First-principles data

We ran r2SCAN on Sr2MgPb3 (Cm) and found that its volume per atom is 32.5 Å³ per atom. When C3H12AlN (R3m) (pressure: 3 GPa) is calculated with HSE06+D3, the volume per atom is 7.8 Å³ per atom. When ScAgZn6 (Cmmm) (ordered Cmmm structure) is calculated with PET-OMat-S (machine-learned potential), the bulk modulus B is 71 GPa. When Ti3Te (Pm-3n) (+2% uniaxial strain along [001], other dimensions held) is calculated with r2SCAN, the mean NN distance is 2.670 Å, the shortest bond length from Te to its first coordination sphere is 2.901 Å and the distance from tellurium to the furthest atom in its first coordination sphere is 2.938 Å. When nickel monosilicide (NiSi) (Pmmn) is calculated with HSE06, the DOS within ~0.2 eV of EF is 0.186 states/eV per atom and the Fermi velocity averaged over the Fermi surface is 8.411 10⁵ m/s. When NbCu7 (Fm-3m) ((001)-plane biaxial strain: -0.8%) is calculated with PBEsol+DMFT, the largest long-lived d-shell local moment in the paramagnetic state is 1.045 μ_B and the largest instantaneous d-electron local moment is 2.017 μ_B. Measurements on MgSc2S4 (Fd-3m) find a band gap of 3.0 eV (powder, 300 K, optical). When magnesium scandium sulfide (MgSc2S4) (Fd-3m) is calculated with PBE0, the computed minimum direct energy gap is 3.319 eV. We ran PBEsol on TaNb2Si6 (I212121) (I212121 order with 33% unlike pairs) and found that its DOS within ~0.4 eV of EF is 0.322 states/eV per atom and its relative energy vs. C222 ordering is 0.084 meV atom⁻¹. When C6H8N2O4 (P21/c) is measured, the volume is 10.07 Å³/atom (296 K, diffraction). We ran r2SCAN+D3(BJ) on C6H8N2O4 (P21/c) and found that its volume per atom is 9.7 Å³ per atom. When GaGeP (P3m1) is calculated with PBEsol, the hole effective mass (harmonic mean over directions) is 0.127 mₑ, the VRH shear modulus G is 51.79 GPa, the Hill-averaged Young's modulus is 127.1 GPa, the C11 is 154.3 GPa and the C12 is 43.44 GPa. When unstrained InGaZnO4 (R-3m) is measured, the band gap is 3.27 eV (powder, optical gap). We ran BLYP on IGZO (InGaZnO4) (R3m) ((10-10)-plane biaxial strain: +1.5%) and found that its computed minimum direct energy gap is 1.238 eV. When Mg2Pb3S3Se2 (R-3m) is calculated with PBEsol, the me* is 0.27 mₑ.